DFT results

crystal, space group, system, theory, remark, result, observed
A15 Mo3Os, Pm-3n, "+2.4% biaxial strain in the (001) plane, other dimensions held", DFT (PBEsol), -, lowest optical phonon at the zone centre (negative if imaginary) 81.59 cm⁻¹, -
rock-salt VN, Fm-3m, -, DFT (PBE), -, density 6.125 g/cm³; mean distance to the nearest neighbour 2.065 Å; lattice constant a 4.130 Å; mean distance from the V site to its 6 nearest neighbours 2.065 Å, "density 6.13 g/cm³ (298 K), a = 4.14 Å (cF8)"
InAl3Sb4, Pmm2, -, hybrid DFT (HSE06), -, calculated band gap 1.45 eV, -
LaHg3, Pm-3m, -, DFT (PBEsol), -, elastic constant C44 25.00 GPa; Poisson's ratio (Hill average) 0.372; longitudinal speed of sound in a polycrystal 2.613 km/s; transverse speed of sound in a polycrystal 1.179 km/s; elastic Debye temperature 134.5 K, -
La2MnHfO6, P4/mmm, at 6 GPa, DFT (PBEsol), -, density of states within about 0.2 eV of the Fermi level 0.366 states/eV per atom; spin polarisation near the Fermi level -50.92 %; largest spin moment on one atom 2.204 μB, -
La2ScGaO6, P4/mmm, -, DFT (PBE), doubtful: it includes the strain energy of another functional's geometry, energy of formation -3.04 eV/atom, -
SnCd3Se2Te2, P4mm, -, r2SCAN+rVV10, -, density of states within about 0.2 eV of the Fermi level 0.197 states/eV per atom, -
Y2TaNbO8, P2, -, vdW-DF2, -, mean electron mass 3.71 m_e, -
Mn2P2O7, P21/c, -, MACE-MPA-0 (machine-learned potential), not the ground state, volume 12.0 Å³/atom, Mn2P2O7 (C2/m): volume 11.45 Å³/atom (diffraction)
L10 NiCu, P4/mmm, -, revPBE, doubtful, density of states within about 0.2 eV of the Fermi level 1.150 states/eV per atom, -
BaYMn2O5, P4/mmm, -, PET-OMat-S (machine-learned potential), not the ground state, elastic constant C44 42.47 GPa; Poisson's ratio (Hill average) 0.282; longitudinal speed of sound in a polycrystal 5.853 km/s; transverse speed of sound in a polycrystal 3.224 km/s; elastic Debye temperature 446.8 K, -
Ta5SbAs3, Cm, under biaxial strain of -1% in the (001) plane, DFT (PBEsol), -, volume 18.3 Å³/atom, -